Simulation summary

hybrid DFT (HSE06) run on antiperovskite Gd3AlC (remark: without LO-TO splitting) finished: ω_max(Γ) = 264 cm-1
DFT (PBEsol) run on TiNbRu2 (space group P4/mmm), +3.6% [100]/[001] shear strain finished: lowest ω_opt(Γ) (< 0 if imaginary) = 110.5 cm-1
PET-MAD-S 1.6 (machine-learned potential) run on SrGa2Po4 (space group I422) finished: bulk modulus B_0 = 27 GPa
hybrid DFT (HSE06) run on MgHgSn2P4 (space group I-4), +0.8% axial strain in the [001] direction finished: mean transverse strain ε_trans = -0.283 %
DFT (PBEsol) run on Zr2P2TeSe (space group Imm2) (remark: without LO-TO splitting) finished: ω_max(Γ) = 324 cm-1
DFT (r2SCAN) run on In3Ga2AsBi4 (space group R3m) finished: calculated band gap = 0.0 eV
AM05 run on TiCu2Al (space group Fm-3m), -1.5% axial strain in the [110] direction finished: volume per atom = 13 Å³ per atom [measured: unstrained TiCu2Al (Fm-3m): volume = 13.66 Å³/atom (diffraction)]
DFT (PBEsol) run on Pb2SnSSe2 (space group P-3m1), -2% (10-10) biaxial strain finished: lowest ω_opt(Γ) (< 0 if imaginary) = 47.01 cm-1
DFT (r2SCAN) run on Ga3AlPAs3 (space group Pmm2), +0.75% axial strain in the [010] direction finished: lowest ω_opt(Γ) (< 0 if imaginary) = 73.26 cm-1, average high-frequency dielectric constant = 10.16, zero-frequency electronic refractive index (directional average) = 3.188
DFT (PBEsol) run on ZrNb2C2 (space group Immm) finished: volume per atom = 14 Å³ per atom
hybrid DFT (HSE06) run on K2AuBr2Cl2 (space group Cmmm), -1.5% (001) biaxial strain finished: lowest ω_opt(Γ) (< 0 if imaginary) = 44.34 cm-1
optB88-vdW run on calcium nitride (Ca3N2) (space group C2/m) (remark: doubtful: it includes the strain energy of another functional's geometry) finished: E_f = -1.0 eV/atom [measured: Ca3N2 (Ia-3): formation enthalpy = -439.6 kJ/mol (298 K)]
MS2 run on ScRuNiSn (space group F-43m) finished: E_f = -0.5 eV/atom
r2SCAN+SOC run on In4Bi (space group P-3m1), +1.6% axial strain in the [1-100] direction finished: mean density of states in a window of roughly ±0.2 eV centred on E_F = 0.433 states/eV per atom, ΔE vs. the undeformed cell = 0.079 meV per atom, uniaxial normal stress (compression negative) = 0.111 GPa
hybrid DFT (HSE06) run on MgHfNiZn (space group F-43m) finished: volume per atom = 16 Å³ per atom
r2SCAN+rVV10 run on CaHfNi2 (space group P4/mmm) finished: E_f = -0.3 eV/atom
HSE12s run on Cs2Hg3Ti2S8 (space group P-1) finished: volume per atom = 30 Å³ per atom
hybrid DFT (HSE06) run on ZrHfGa6 (space group P4/mmm) finished: volume per atom = 17 Å³ per atom
DFT (r2SCAN) run on SrCo2Ga2 (space group I4/mmm) finished: E_f = -0.1 eV/atom
vdW-DF-cx run on TiNiGa (space group P-62m), -1% (10-10) biaxial strain finished: mean density of states in a window of roughly ±0.2 eV centred on E_F = 0.674 states/eV per atom
r2SCAN+rVV10 run on Cr2Ta2C3 (space group C2/m), under biaxial strain of +3% in the (010) plane, other dimensions fixed finished: mean density of states in a window of roughly ±0.2 eV centred on E_F = 0.475 states/eV per atom, ΔE vs. the undeformed cell = 37.32 meV per atom, average of the two in-plane principal stresses (tension taken as positive) = 17.12 GPa
SG4 run on CsAgSe (space group P4/nmm) finished: elastic modulus C33 = 22.79 GPa, elastic modulus C44 = 9.71 GPa, ν_VRH = 0.252, longitudinal acoustic velocity (polycrystalline average) = 2.393 km s⁻¹, v_t (polycrystal) = 1.379 km s⁻¹, Debye temperature from elastic constants = 147.7 K
mBJ run on Hf2ZrS2Se4 (space group C2/m) finished: calculated direct gap E_g,dir = 1.249 eV
HISS run on CsClF6 (space group R-3m), -2% axial strain in the [11-20] direction finished: volume per atom = 19 Å³ per atom